DFT results

AsPdTi (No. 189) by hybrid DFT (HSE06) => magnetic moment per atom 0.3 μB/atom
MnAu2 (I4/mmm) by WC => magnetic moment per atom 1.3 μB/atom; vs measured: saturation moment per atom 1.13 μB (tetragonal, in a saturating field, field-induced ferromagnetic state, fields up to 300 kOe, pulsed-field magnetization)
Ga2Mn (No. 191) by DFT-PBEsol => magnetic moment per atom 0.0 μB/atom
CoCuPt8 (No. 65) by mTASK => magnetic moment per atom 0.5 μB/atom
Al3FeMn2 (No. 123), +4.5% shear strain between [001] and [110] by v2-sregTM => magnetic moment per atom 0.7 μB/atom
paramontroseite O2V, +1.8% shear strain between [001] and [100] by hybrid DFT (HSE06) => magnetic moment per atom 0.3 μB/atom
Mo2PdSe3Te3 (No. 146) by hybrid DFT (HSE06) => magnetic moment per atom 0.4 μB/atom
F6NiPb (No. 148) by DFT (r2SCAN) => magnetic moment per atom 0.2 μB/atom
1T-Te2V, -1.5% biaxial strain in the (0001) plane by r²SCAN+rVV10 => magnetic moment per atom 0.4 μB/atom
Cl3NaNi (No. 148) by DFT (r2SCAN) => magnetic moment per atom 0.4 μB/atom
Br6CaMn (No. 5) by rVV10 => magnetic moment per atom 0.4 μB/atom
C2GaInMn6 (No. 225), -1% uniaxial strain along [001] by HISS => magnetic moment per atom 2.4 μB/atom
Mn2SnTe4 (No. 65) by AM05 (remark: not the ground state) => magnetic moment per atom 0.0 μB/atom
FMnS (No. 156) by r²SCAN+SOC (remark: not the ground state) => magnetic moment per atom 1.3 μB/atom
VSSe (P63mc) by r²SCAN+rVV10 => magnetic moment per atom 0.3 μB/atom
O3-type FeNaO2 by LAK (remark: not the ground state) => magnetic moment per atom 1.2 μB/atom; vs measured: saturation moment per atom 1.25 μB (in a saturating field, pulsed-field magnetization to 25 T)